Simulation summary

## W3MoS5Se3 [No. 156], +1.6% [11-20] uniaxial strain, lateral dimensions fixed
B3LYP results
calculated Eg (direct): 1.787 eV

## AuInSe2 [No. 166]
M06-SX results
calculated Eg (direct): 1.365 eV

## Cd2HgZnS4 [No. 160], uniaxial [1-100] strain of +3%
HSE06 results
calculated Eg (direct): 1.493 eV
E_strain: 3.855 meV per atom
applied uniaxial stress (σ > 0 for tension): 1.741 GPa

## HfSSe [No. 12]
DD-r2SCANH results
calculated Eg (direct): 1.613 eV

## ordered Mg0.5Zn0.5S [No. 122], +3% [110] uniaxial strain, lateral dimensions fixed
r2SCAN results
calculated Eg (direct): 3.179 eV

## Al3GaC2O2 [Fmm2], +1.6% uniaxial strain along [010]
HSE06 results
calculated Eg (direct): 2.305 eV
E_strain: 2.035 meV per atom
applied uniaxial stress (σ > 0 for tension): 3.561 GPa

## Mg5ZnTe6 [No. 162], uniaxial [0001] strain of -1%
HSE06 results
calculated Eg (direct): 0.447 eV
E_strain: 0.698 meV per atom
applied uniaxial stress (σ > 0 for tension): -0.867 GPa

## Li2BiSbSe4 [No. 10]
HSE06 results
calculated Eg (direct): 1.306 eV

## YSH [No. 194], biaxial ε∥ = +1%, (11-20) plane
SCAN0 results
calculated Eg (direct): 3.934 eV
E_strain: 1.550 meV per atom
average in-plane stress (σxx + σyy)/2 (tensile > 0): 2.137 GPa

## magnesium germanium diarsenide [No. 33]
HSE06 results
calculated Eg (direct): 1.623 eV

## CaZr2SeO8 [No. 65]
PBEsol results
calculated Eg (direct): 1.599 eV

## ordered Al1.5In0.5S3 [No. 146], with the lattice vectors of Sc3InS6
DD-PBE0 results
calculated Eg (direct): 1.881 eV

## In4TeSe2S [Cm], -4.5% biaxial strain in the (100) plane
vdW-DF3-opt1 results
calculated Eg (direct): 0.748 eV

## RbSc2Br7 [No. 65]
DD-PBE0 results
calculated Eg (direct): 3.709 eV

## Mg2Hg2SeTe3 [No. 156], with the lattice vectors of Cd2Hg2SeTe3
rSCAN results
remark: doubtful: the gap is so narrow that the bands may be crossed or inverted
calculated Eg (direct): 0.102 eV

## Ga4AlP3As2 [R3m]
PBEsol results
calculated Eg (direct): 1.102 eV

## Hg2Zn4S3Se3 [No. 156], uniaxial [0001] strain of -2%
HSE06 results
calculated Eg (direct): 1.563 eV
E_strain: 2.755 meV per atom
applied uniaxial stress (σ > 0 for tension): -1.855 GPa

## cadmium metatantalate [No. 12]
LDA results
calculated Eg (direct): 3.787 eV

## ordered Mg0.5Cd0.5O [No. 166], biaxial ε∥ = +2.4%, (0001) plane
r2SCAN results
calculated Eg (direct): 2.382 eV

## Mg3Cd2ZnTe6 [No. 156]
LDA results
calculated Eg (direct): 0.880 eV

## NaLuRuH6 [No. 216], +6.75% [110]/[001] shear strain
HSE06 results
calculated Eg (direct): 4.050 eV

## HgZn5S4Te2 [R3]
SCAN0 results
calculated Eg (direct): 2.325 eV

## anhydrous magnesium chloride [No. 186]
HSE06+D3(BJ) results
calculated Eg (direct): 7.073 eV
expt.: MgCl2 (R-3m): band gap = 9.2 eV

## CaMg2Sb2 [No. 164], uniaxial [11-20] strain of +1.5%
revPBE0 results
calculated Eg (direct): 2.604 eV

## Pb2TeBr2 [No. 166]
GLLB-SC results
calculated Eg (direct): 2.867 eV

## Pb5SnTe6 [No. 164]
HSE06 results
calculated Eg (direct): 0.987 eV

## diamond (carbon), uniaxial [111] strain of +2.4%
rMGGAC results
calculated Eg (direct): 5.618 eV
expt.: C (Fd-3m): smallest direct gap = 7.06 eV (extrapolated to 0 K, by spectroscopic ellipsometry, on type IIa diamond, or 7.14 eV by another analysis of the spectra)

## Pb3MgGeTe5 [No. 160]
PBEsol0 results
calculated Eg (direct): 1.446 eV

## AgCuCdSiSe4 [No. 82], uniaxial [110] strain of +3.6%
HSE06 results
calculated Eg (direct): 1.227 eV
E_strain: 5.744 meV per atom
applied uniaxial stress (σ > 0 for tension): 2.110 GPa

## BSiSbN4 [No. 146], with the lattice vectors of BSiPN4
DD-RSH-CAM results
calculated Eg (direct): 6.650 eV

## CGe [No. 12]
r2SCAN results
calculated Eg (direct): 1.362 eV

## CaMgRb2I6 [Pm]
mBJ results
calculated Eg (direct): 3.981 eV